DFT results

* MgIr2O6 [P4_2/mnm, tetragonal]: r²SCAN imaginary part of the interband dielectric function at 0.5 eV 31, imaginary part of the interband dielectric function at 0.75 eV 25, imaginary part of the interband dielectric function at 1 eV 24, imaginary part of the interband dielectric function at 1.25 eV 15, imaginary part of the interband dielectric function at 1.5 eV 10, imaginary part of the interband dielectric function at 2 eV 3.7
* Bi4Ti3O12 [Aea2]: HSE06 theoretical energy band gap 4.0 eV; vs lab value: band gap = 3.33 eV (orthorhombic layered perovskite (Aurivillius), powder, UV-vis diffuse reflectance spectroscopy)
* Ca3PdGa3Si2 [P-62m, hexagonal]: r²SCAN σ_abs/V for a small spherical nanoparticle in water at λ = 400–700 nm 16 μm²/μm³, σ_abs/V for a small spherical nanoparticle in water at λ = 700–1350 nm 4.4 μm²/μm³
* Nb5Mo4Rh [P4/mmm, tetragonal]: r²SCAN real part of the relative permittivity at 633 nm -9.3, Im(ε) at 633 nm 27